Calculated properties

Ni3MnO4 (Pm-3m) by r2SCAN+U → density 6.37 g/cm³, energy above competing phases 41 meV/atom
YTiNbO6 (P21/c) by r2SCAN, of the electrons alone, at long wavelengths → refractive index 2.316, birefringence 0.167
LaPt2BeSi (I4mm) by r²SCAN → magnetic moment 0.00 μB/atom
I-type YbIr2Si2 by r²SCAN → volume 16.3 Å³/atom
GeSiCl (P-3m1) by r2SCAN+rVV10 → density 3.11 g/cm³, energy above competing phases 69 meV/atom, cohesive energy 3.95 eV/atom
SrCd2Br3Cl3 (P31m) by HSE → theoretical least direct gap 4.45 eV
CoAlO3 (R-3) by r²SCAN → magnetic moment 0.00 μB/atom
Al2O3 (P-3m1) by r2SCAN+rVV10 → magnetic moment 0.00 μB/atom
HgPt3Se2 (R-3m) by r2SCAN+D4 → magnetic moment 0.00 μB/atom
alarsite (AlAsO4) by r²SCAN → density 3.34 g/cm³, energy above competing phases -91 meV/atom, cohesive energy 5.15 eV/atom [experimental value: density = 3.32 g/cm³ (alarsite)]
Mg2Ti2C (P-3m1) by r²SCAN → magnetic moment 0.00 μB/atom
K4S3Cl2 (Cmc21) by an optimally tuned hybrid → theoretical band gap 4.25 eV
PbZnTe2 (P3m1) by r2SCAN+rVV10 (remark: without LO-TO splitting) → highest zone-center phonon 171 cm-1
TlSbO2 (C2/c) by HSE → theoretical band gap 1.79 eV
Na3AlF6 (P-31c) by r2SCAN+rVV10 → theoretical band gap 7.67 eV
RbSnF3 (R3c) by r²SCAN (remark: without LO-TO splitting) → highest zone-center phonon 474 cm-1
Eu2OsRh4B4 (Fmmm) by r²SCAN → largest atomic moment 6.63 μB, magnetisation 0.99 T, size of the spin polarisation at Fermi level 59 %, lead of parallel spins over the best other order 15 meV per magnetic atom
Mg2Ni3P (R-3m) by r²SCAN → volume 12.6 Å³/atom
LaCoBe2 (R-3m) by GGA-PBEsol → volume 15.4 Å³/atom
KMnSb (Cmcm) by r2SCAN+rVV10 → largest atomic moment 4.23 μB, magnetisation 0.00 T, lead of parallel spins over the best other order -293 meV per magnetic atom [experimental value: KMnSb (P4/nmm): ordered moment = 4.1 μB (powder, for Mn, 11 K, neutron diffraction)]
LaTe2O5Cl (P-1) by r2SCAN+rVV10 → density 5.31 g/cm³, cohesive energy 4.73 eV/atom
Li3Co5O10 (C2/m) by r2SCAN+U → largest atomic moment 1.02 μB, magnetisation 0.00 T, lead of parallel spins over the best other order -14 meV per magnetic atom
Th2PtGe2 (P63mc) by PBEsol, at 300 K with vibrations → volume at 300 K with vibrations by PBEsol 23.84 Å³ per atom
InOBr (P4/nmm) by vdW-DF3-opt2 → formation energy -1.13 eV/atom
antiperovskite Ti3InC (Pm-3m) by r²SCAN → magnetic moment 0.00 μB/atom
TbScS3 (Pnma) by a symmetry test for piezoelectricity → largest harvesting figure e31,f²/ε 0.0 GPa, hydrostatic piezoelectric coefficient 0.0 pC/N, largest piezoelectric shear coefficient 0.0 pC/N, largest coupling of a shear thickness vibration 0.0 %
ordered KI0.5Cl1.5 (R-3m) by GGA-PBE → density 2.23 g/cm³, energy above competing phases 12 meV/atom, cohesive energy 2.63 eV/atom
Ca2ScAsO6 (R-3) by HSE → theoretical least direct gap 5.52 eV
BeAlB (F-43m) by r²SCAN → density 2.57 g/cm³, energy above competing phases -35 meV/atom, cohesive energy 4.62 eV/atom, states at Fermi level 0.01 per eV per atom
HfAuAl (F-43m) by PBEsol, quasi-harmonic to first order → mean linear thermal expansion at 300 K by PBEsol 7.4 10⁻⁶/K, mean linear thermal expansion from 300 to 1000 K by PBEsol 7.7 10⁻⁶/K, mean Grüneisen parameter at 300 K by PBEsol 1.52, thermal pressure coefficient at 300 K by PBEsol 2.94 MPa/K
ScBi (P63/mmc) by GGA-PBEsol → phonon-limited resistivity at 300 K along the best direction 18.56 μΩ cm, ratio of the highest to the lowest resistivity by direction 1.45, phonon-limited resistivity at 77 K by Ziman's formula 3.12 μΩ cm, rise of the phonon-limited resistivity with temperature at 300 K 0.36 % per K, Drude lifetime of the electrons at 300 K 34.9 fs, plasma energy in PBEsol 2.60 eV
AlGeO(BO3) (Pnma), compare: mixture by LDA → volume in LDA 10.60 Å³ per atom, formation energy in LDA -2.615 eV per atom